RuRh3Ni2 (space group C2/m, No. 12) was studied in SevenNet-0 (machine-learned potential), where its volume per atom equals 13.2 A^3/atom.
Within PET-OMat-S (machine-learned potential), L21 Co2NiGe is found to have a volume per atom of 11.4 A^3/atom.
CuPt-type InGaP2 was studied in DFT-PBEsol, where its volume per atom equals 22.8 A^3/atom.
CaMg3F8 (space group Pm-3m, No. 221) was studied in DFT-PBE, where its volume per atom equals 11.3 A^3/atom.
Within PET-OMat-S (machine-learned potential), GeO2 (space group I4_1/amd, No. 141) is found to have a volume per atom of 10.8 A^3/atom. Measurements on GeO2 (P42/mnm) find a volume of 9.26 Å³/atom (diffraction).
NaLiMgC2O6 (space group R3) was studied in SevenNet-0 (machine-learned potential), where its volume per atom equals 10.6 A^3/atom.
Within PET-OMat-S (machine-learned potential), Co2Ni3Si10 (space group Immm) is found to have a volume per atom of 13.0 A^3/atom.
CaZn2Pd3 (space group P6/mmm) was studied in PET-OMat-S (machine-learned potential), where its volume per atom equals 18.2 A^3/atom.